Calculated properties

## tetragonal ordered Ga₀.₂Al₀.₈ [I4/mmm, #139]
vdW-DF-cx results
remark: doubtful: it includes the strain energy of another functional's geometry
formation energy: 0.00 eV atom⁻¹

## CsSn2Br5 [I4/mcm]
DFT (LDA) results
remark: doubtful: it includes the strain energy of another functional's geometry
formation energy: -1.29 eV atom⁻¹

## tetragonal CoSn₃ [P4₂/mnm, #136]
DFT-PBE results
formation energy: 0.14 eV atom⁻¹

## tetragonal FePd₃Co₃Al [P4̄m2, #115]
DFT-PBEsol results
formation energy: -0.15 eV atom⁻¹

## cubic Zr₂CO [Fd3̄m, #227]
SevenNet-0 (machine-learned potential) results
formation energy: -1.76 eV atom⁻¹

## trigonal Ge₃SSeTe [P3m1, #156]
PET-OMat-S (machine-learned potential) results
formation energy: -0.16 eV atom⁻¹

## rhombohedral PbSi₆C₇ [R3m, #160]
r2SCAN+rVV10 results
formation energy: 0.03 eV atom⁻¹

## PtNi [P-6m2]
DFT-PBEsol results
formation energy: -0.01 eV atom⁻¹
measured: PtNi (P4/mmm): formation enthalpy -19 kJ/mol, or -0.096 eV/atom (298 K, calorimetry)